DFT results

compound  symmetry  theory  result  expt.
Cu2MnWTe5  P-421m  hybrid DFT (HSE06)  computed direct band gap 1.47 eV; computed E_g (with SOC) 1.13 eV  -
MoZn₂SrN₄  Pna2₁  DFT (r2SCAN)  computed direct band gap 2.44 eV  -
GeTeSe₄  P1  r2SCAN+rVV10  computed direct band gap 1.45 eV  -
Lu₂CdN₈O₂₄  I-4  hybrid DFT (HSE06)  computed direct band gap 5.47 eV; density 2.45 g cm⁻³; energy above the lowest-energy combination of other phases 22 meV atom⁻¹  -
Cs2S2  Immm  hybrid DFT (HSE06)  computed direct band gap 2.95 eV; computed E_g (with SOC) 2.70 eV  -
Bi₃RbS₅  Pnma  hybrid DFT (HSE06)  computed direct band gap 2.03 eV; computed E_g (with SOC) 1.59 eV  -
AgSbO3  Pn-3  r2SCANh  computed direct band gap 1.75 eV; density 6.69 g cm⁻³; energy above the lowest-energy combination of other phases 50 meV atom⁻¹  AgSbO3 (Fd-3m): band gap 2.3 eV (powder, spectroscopic ellipsometry)
Ba3Nb2Tc2O12  Pn-3m  hybrid DFT (HSE06)  computed direct band gap 1.45 eV; density 6.38 g cm⁻³; energy above the lowest-energy combination of other phases 41 meV atom⁻¹  -
ZrAl₂SrO₆  C2/c  DFT (r2SCAN)  computed direct band gap 5.46 eV  -
Fe₂Zn₃Ba₄Si₃O₁₆  P1  hybrid DFT (HSE06)  computed direct band gap 3.68 eV  -
RuBa₃LiO₆  R-3c  hybrid DFT (HSE06)  computed direct band gap 2.91 eV  -
SiO₂  I4/m  hybrid DFT (HSE06)  computed direct band gap 8.51 eV  SiO2 (P42/mnm): optical gap 8.75 eV (single crystal, 290 K, optical absorption threshold)
OsMg₂TlO₆  R-3  hybrid DFT (HSE06)  computed direct band gap 2.37 eV; density 7.84 g cm⁻³; energy above the lowest-energy combination of other phases 69 meV atom⁻¹  -
AuTlO₂  Cmcm  hybrid DFT (HSE06)  computed direct band gap 2.49 eV; computed E_g (with SOC) 2.12 eV  -
RhMn₂O₆  P4₂/mnm  DFT (r2SCAN)  computed direct band gap 0.37 eV  -
MgF2  P-62m  hybrid DFT (HSE06)  computed direct band gap 8.93 eV  MgF2 (P42/mnm): band gap 12.0 eV